AuZr3 (P4/mmm), constrained to the Nb3Au lattice | OFR2 | mean density of states in a window of roughly ±0.2 eV centred on EF: 1.105 states/eV per atom | mean carrier speed at the Fermi energy: 3.586 10⁵ m/s
TiSn2S6 (C2/m) | rVV10 | calculated density: 3.916 g/cm3 | mean nearest-neighbour distance: 2.536 Å | cell length a: 13.13 Å | lattice parameter b: 3.641 Å | c: 8.718 Å | β angle of the conventional unit cell: 103.7 degrees
magnesium boron nitride (P4/mmm), (001) plane strained biaxially by +2% | DFT (LDA) | atomic volume: 10.6 Å³/atom [measured: unstrained Mg3BN3 (P63/mmc): volume = 12.46 Å³/atom (diffraction)]
Pt3TeS2Se3 (Cm), [010] axis strained uniaxially by -1% | rVV10 (remark: without LO-TO splitting) | highest-frequency Γ mode without LO–TO splitting: 292 cm^-1
Cu4S3O (I-42m), at 5 GPa | DFT-HSE06 | min. optical phonon freq. at Γ (imag. as negative): 99.46 cm^-1
Sn3GaAu4Mg4 (P-43m) | DFT-PBEsol | mean density of states in a window of roughly ±0.4 eV centred on EF: 0.338 states/eV per atom
Ge2S3Se (Pm), -1% biaxial strain in the (100) plane | DFT-HSE06 | theoretical energy band gap: 0.76 eV
Ga5IrTa (P4/mmm) | DFT-HSE06 | K0: 142 GPa